Experimentally, RbTmO2 (R-3m) has a volume of 16.57 Å³/atom (diffraction). According to PET-OMat-S (machine-learned potential), RbTmO2 (space group R-3m) has a mean atomic volume of 17 Å3/atom. According to GGA-PBEsol, orthorhombic As2KNa5 (space group No. 71) has a mean atomic volume of 30 Å3/atom. According to GGA-PBEsol, Ni5Pt3Si4 (space group I-42m) has a mean atomic volume of 13 Å3/atom. According to HSE06, trigonal Sr3Bi2 (tristrontium dibismuthide) (space group No. 164) has a mean atomic volume of 41 Å3/atom. At the r²SCAN level, tetragonal Bi2Ca5O2 (space group No. 123) shows a mean atomic volume of 24 Å3/atom. According to r²SCAN+SOC, trigonal N2TeZr2 (space group No. 164) has a mean atomic volume of 17 Å3/atom. At the PET-OMAD-S (machine-learned potential) level, hexagonal GaGe2Hf3Ir3 (space group No. 189) shows a mean atomic volume of 16 Å3/atom. According to r²SCAN, hexagonal Ni3Ti7 (space group No. 186) has a mean atomic volume of 15 Å3/atom. According to EAM (force field), orthorhombic CoTi (space group No. 71) (remark: doubtful: it relaxed to a cell whose proportions differ from the given one's by over 8%) has a mean atomic volume of 15 Å3/atom. According to GGA-PBEsol, tetragonal CrRh3 (space group No. 139) has a mean atomic volume of 13 Å3/atom. According to MACE-MPA-0 (machine-learned potential), Rh4NiIn5 (space group P4/mmm) has a mean atomic volume of 17 Å3/atom. According to GGA-PBEsol, orthorhombic AsK4P3Rb8 (space group No. 44) has a mean atomic volume of 38 Å3/atom. According to r²SCAN, monoclinic Al2Ca2ScSe6 (space group No. 5) has a mean atomic volume of 24 Å3/atom. According to MACE-MPA-0 (machine-learned potential), monoclinic La5O12PbSi (space group No. 5) has a mean atomic volume of 16 Å3/atom. At the GGA-PBEsol level, orthorhombic CuSbTe (space group No. 62) shows a mean atomic volume of 28 Å3/atom. According to GGA-PBEsol, orthorhombic AgAu3Ca2 (space group No. 69) has a mean atomic volume of 22 Å3/atom.